D022 HfAl3 (I4/mmm); r²SCAN; ρλ figure of merit for basal-plane transport: 14.86 10⁻¹⁶ Ω m²; ρ × λ parallel to the c axis: 15.76 10⁻¹⁶ Ω m²
TaMoCAs (No. 156); r²SCAN; basal-plane resistivity due to electron-phonon scattering at room temperature: 85.16 μΩ cm; ρ<sub>c</sub> (phonon-limited, 300 K): 62.17 μΩ cm; λ<sub>ep</sub>: 0.491; electron mean free path at room temperature: 4.505 nm
BN (F-43m), -2% biaxial strain in the (001) plane; GLLB-SC; computed direct band gap: 11.32 eV; vs observed: BN (hexagonal (layered), P63/mmc): smallest direct gap 6.42 eV (film, 300 K, photocurrent excitation spectroscopy)
Hg2SSe (P3m1); DFT-LDA; formation enthalpy: -0.20 eV atom⁻¹
Al<sub>3</sub>BN<sub>2</sub>P<sub>2</sub> (No. 115), uniaxial strain ∥ [001]: +2.4%, transverse dimensions constant; r²SCAN; computed direct band gap: 0.667 eV
rock-salt MgSe, -1.5% uniaxial strain parallel to [110]; PET-MAD-S 1.6 (machine-learned potential); cell volume per atom: 20.3 Å^3/atom
zinc-blende Si<sub>0.5</sub>Ge<sub>0.5</sub> (No. 216); GFN1-xTB (tight binding); cell volume per atom: 23.1 Å^3/atom
TaVWC2 (R3m); GGA-PBE; formation enthalpy: -0.38 eV atom⁻¹
zinc-blende InP; r2SCAN+SOC; computed direct band gap: 1.018 eV; vs observed: band gap 1.41 eV (zincblende, 0 K)
In<sub>2</sub>GaN<sub>3</sub> (No. 139), fixed Sc<sub>2</sub>GaN<sub>3</sub> cell; GGA-PBEsol; mean nearest-neighbour distance: 2.121 Å; average nearest-neighbor distance at the 6-coordinate In site: 2.219 Å
ordered Na<sub>1.25</sub>Li<sub>0.75</sub>Te (No. 215); PET-OMAD-S (machine-learned potential); Hill shear modulus: 9.33 GPa; polycrystalline Young's modulus (Hill): 24.45 GPa; highest Γ-point phonon frequency of the simulation cell: 270.1 cm⁻¹; alloy formation enthalpy from the Fm-3m parent compounds Li<sub>2</sub>Te and Na<sub>2</sub>Te: 38.59 meV atom⁻¹; Poisson's ratio (Hill): 0.310; polycrystalline P-wave velocity: 3.289 km/s
CaPb<sub>2</sub>P<sub>2</sub> (No. 164); r²SCAN (remark: doubtful: the gap is so narrow that the bands may be inverted); m<sub>h</sub>* (harmonic average over directions): 0.195 m_e
rock-salt CaSe (Fm-3m), -3% biaxial strain in the (001) plane, other dimensions held; TASK (remark: doubtful); CBM effective mass: 0.37 m_e
AgGaTe<sub>2</sub> (No. 122); PET-OMAD-S (machine-learned potential) (remark: without LO-TO splitting); ω<sub>max</sub>(Γ): 199 cm⁻¹
MoNiAl2 (Fm-3m); GGA-PBEsol; cell volume per atom: 13.4 Å^3/atom
TaNbMoC<sub>2</sub> (No. 160), fixed TaVMoC<sub>2</sub> cell; GGA-PBEsol; basal-plane resistivity due to electron-phonon scattering at room temperature: 18.41 μΩ cm; ρ<sub>c</sub> (phonon-limited, 300 K): 12.56 μΩ cm; λ<sub>ep</sub>: 0.585; electron mean free path at room temperature: 5.604 nm